Simulation summary

We ran v2-sregTM on ScPd5Ag2 (No. 139) and found that its theoretical band gap is 0.00 eV.

When Sc2BiSe (R3m) is calculated with MS-PBEl, the theoretical band gap is 0.00 eV.

When a (11-20)-oriented surface of MnPtGe (No. 187) (8.5 Å thick) is calculated with PBEsol, the theoretical band gap is 0.00 eV.

When NaAlF4 (No. 63) is calculated with HSEsol, the theoretical band gap is 9.12 eV.

When PtSn2 (No. 14) is calculated with r2SCAN+SOC, the theoretical band gap is 0.00 eV.

We ran rMS-RPBEl on the (11-20) surface of CaMgCu2P2 (P-3m1) (7.9 Å film) and found that its theoretical band gap is 0.35 eV.

We ran HSE06 on a (110)-oriented surface of Ru3Pt5 (No. 123) (3.8 Å thick) and found that its theoretical band gap is 0.00 eV.

When TiV2Cr (No. 123) is calculated with HSE06, the theoretical band gap is 0.00 eV.

When a (11-20)-oriented surface of ordered In0.5Ga0.5F3 (No. 148) (7.8 Å thick) is calculated with r2SCAN, the theoretical band gap is 4.29 eV.

When Mn3Pt (No. 221) is calculated with HSE06, the theoretical band gap is 0.00 eV. In the lab, Mn3Pt (cubic L1_2, Pm-3m) shows a band gap of 0 eV (metallic, no gap).

We ran HISS on Sc2CuSe (Cmcm) and found that its theoretical band gap is 0.00 eV.

When Ti3CuZn2 (No. 123) is calculated with HSE03, the theoretical band gap is 0.00 eV.